Calculated properties

Ba1 Pb1 Pt1 (space group P-6m2) / DFT (PBEsol) / density: 10.13 g/cm³ / avg. NN distance rNN: 3.022 Å / lattice parameter a: 4.775 Å / length of lattice vector c: 4.478 Å / mean bond length between the Pb site and its 3 nearest neighbours: 2.757 Å
Se3O4 (space group Pmmm) / PBE+D3(BJ) / density: 4.033 g/cm³ / avg. NN distance rNN: 1.912 Å / lattice parameter a: 5.224 Å / lattice parameter b: 6.063 Å / length of lattice vector c: 7.824 Å / average distance from the Se site to its first coordination shell: 1.920 Å
BiAlO3 (space group R3) / DFT (PBEsol) / density: 7.760 g/cm³ / avg. NN distance rNN: 2.018 Å / lattice parameter a: 5.518 Å / length of lattice vector c: 13.83 Å / mean bond length between the Bi site and its 6 nearest neighbours: 2.367 Å [observed: BiAlO3 (perovskite, R3c): density 8.201 g/cm³ (from unit-cell volume)]
F1 Li1 (space group I4/mmm) / r²SCAN+D3(BJ) / density: 2.253 g/cm³ / avg. NN distance rNN: 1.914 Å / lattice parameter a: 2.705 Å / length of lattice vector c: 10.45 Å / average distance from the Li site to its first coordination shell: 1.914 Å [observed: F1 Li1 (NaCl type, Fm-3m): density 2.64 g/cm³]
Al1 O3 Sc1 (space group R3c) / DFT (PBEsol) / density: 4.084 g/cm³ / avg. NN distance rNN: 1.913 Å / lattice parameter a: 5.070 Å / length of lattice vector c: 13.14 Å / mean bond length between the Sc site and its 6 nearest neighbours: 2.126 Å [observed: Al1 O3 Sc1 (perovskite, Pnma): density 4.28 g/cm³]
Ba1 Ca1 O6 Ti2 (space group Cm) / r2SCAN meta-GGA / density: 5.004 g/cm³ / avg. NN distance rNN: 2.038 Å / lattice parameter a: 5.617 Å / lattice parameter b: 5.578 Å / length of lattice vector c: 7.819 Å / lattice parameter β (conventional cell): 90.01 degrees
F1 Mg2 N1 (space group P-3m1) / r2SCAN meta-GGA / density: 2.918 g/cm³ / avg. NN distance rNN: 2.183 Å / lattice parameter a: 3.116 Å / length of lattice vector c: 5.523 Å / mean bond length between the Mg site and its 6 nearest neighbours: 2.283 Å [observed: F1 Mg2 N1 (tetragonal, I41/amd): density 3.07 g/cm³ (X-ray density, powder X-ray diffraction)]
Cu3 N1 Pd1 (space group Pm-3m) / DFT (PBE) / density: 8.846 g/cm³ / avg. NN distance rNN: 2.101 Å / lattice parameter a: 3.880 Å / mean bond length between the Cu site and its 2 nearest neighbours: 1.940 Å
Co1 Fe2 Mn1 (space group Cmcm) / DFT (PBEsol) / density: 9.475 g/cm³ / avg. NN distance rNN: 2.385 Å / lattice parameter a: 4.878 Å / lattice parameter b: 8.397 Å / length of lattice vector c: 3.861 Å / mean bond length between the Mn site and its 14 nearest neighbours: 2.548 Å
O8 Sn1 Zr3 (space group Amm2) / DFT (PBEsol) / density: 6.407 g/cm³ / avg. NN distance rNN: 2.053 Å / lattice parameter a: 3.568 Å / lattice parameter b: 7.206 Å / length of lattice vector c: 10.49 Å / mean bond length between the Sn site and its 8 nearest neighbours: 2.237 Å
Au1 Br1 (space group Fm-3m) / r2SCAN meta-GGA / density: 9.688 g/cm³ / avg. NN distance rNN: 2.874 Å / lattice parameter a: 5.747 Å / mean bond length between the Au site and its 6 nearest neighbours: 2.874 Å [observed: Au1 Br1 (phase not stated): density 7.9 g/cm³]
Zr2SnMoS8 (space group P2/m) / rVV10 / density: 3.980 g/cm³ / avg. NN distance rNN: 2.524 Å / lattice parameter a: 6.493 Å / lattice parameter b: 3.621 Å / length of lattice vector c: 11.80 Å / lattice parameter β (conventional cell): 100.8 degrees
Si4 Ti1 V1 Zr2 (space group Pmm2) / DFT (PBE) / density: 5.122 g/cm³ / avg. NN distance rNN: 2.598 Å / lattice parameter a: 3.710 Å / lattice parameter b: 7.566 Å / length of lattice vector c: 4.546 Å / mean bond length between the V site and its 12 nearest neighbours: 2.780 Å
S1 Se5 Zn6 (space group P3m1) / DFT (PBEsol) / density: 5.192 g/cm³ / avg. NN distance rNN: 2.407 Å / lattice parameter a: 3.944 Å / length of lattice vector c: 19.45 Å / mean bond length between the Zn site and its 4 nearest neighbours: 2.421 Å
CrMnPBi (space group P3m1) / DFT (PBEsol) / density: 8.656 g/cm³ / avg. NN distance rNN: 2.457 Å / lattice parameter a: 3.445 Å / length of lattice vector c: 6.473 Å / mean bond length between the Bi site and its 6 nearest neighbours: 2.800 Å
zincblende CrSb / DFT (PBEsol) / density: 5.273 g/cm³ / avg. NN distance rNN: 2.610 Å / lattice parameter a: 6.027 Å / d_min(Cr–any atom): 2.610 Å [observed: CrSb (P63/mmc): density 7.11 g/cm³]
LiMgGa2 (space group P2/m) / r2SCAN meta-GGA / density: 4.201 g/cm³ / avg. NN distance rNN: 2.770 Å / length of lattice vector c: 7.083 Å / lattice parameter β (conventional cell): 104.2 degrees
Cd1 Cu1 La1 Pd1 (space group F-43m) / DFT (PBEsol) / density: 8.690 g/cm³ / avg. NN distance rNN: 2.968 Å / lattice parameter a: 6.854 Å / mean bond length between the La site and its 8 nearest neighbours: 2.968 Å
Nb2 O6 Sr1 Ta1 (space group Amm2) / DFT-LDA / density: 7.467 g/cm³ / avg. NN distance rNN: 2.025 Å / lattice parameter a: 2.891 Å / lattice parameter b: 11.62 Å / length of lattice vector c: 7.289 Å / mean bond length between the Sr site and its 10 nearest neighbours: 2.647 Å
O6 Pb1 Sn1 V2 (space group Fm-3m) / DFT (PBEsol) / density: 7.700 g/cm³ / avg. NN distance rNN: 2.077 Å / lattice parameter a: 7.673 Å / mean bond length between the V site and its 6 nearest neighbours: 1.918 Å
ScBN2 (space group P4/mmm) / DFT (PBE) / density: 3.717 g/cm³ / avg. NN distance rNN: 2.105 Å / lattice parameter a: 2.977 Å / length of lattice vector c: 4.223 Å / mean bond length between the B site and its 6 nearest neighbours: 2.107 Å
MnGeO2 (space group P4mm) / rev-vdW-DF2 / density: 4.856 g/cm³ / avg. NN distance rNN: 2.001 Å / lattice parameter a: 3.824 Å / length of lattice vector c: 3.732 Å / mean bond length between the Mn site and its 4 nearest neighbours: 1.936 Å
La2In (space group P63/mmc) / DFT (PBEsol) / density: 7.023 g/cm³ / avg. NN distance rNN: 3.297 Å / lattice parameter a: 5.542 Å / length of lattice vector c: 6.980 Å / average distance from the La site to its first coordination shell: 3.567 Å [observed: a = 5.636, c = 7.065 Å (powder)]
In6Al2N7Sb (space group Cm) / DFT (PBE) / density: 6.059 g/cm³ / avg. NN distance rNN: 2.111 Å / lattice parameter a: 25.03 Å / lattice parameter b: 3.477 Å / length of lattice vector c: 6.252 Å / lattice parameter β (conventional cell): 104.1 degrees